Simulation summary

| compound | space group | functional | atomic volume [Å3/atom] | expt. |
|---|---|---|---|---|
| D1a MoNi4 | - | r2SCAN+rVV10 | 11.2 | volume = 11.66 Å³/atom (diffraction) |
| ZnGa2SiAs4 | I-42m | PET-OMAD-S (machine-learned potential) | 22.1 | - |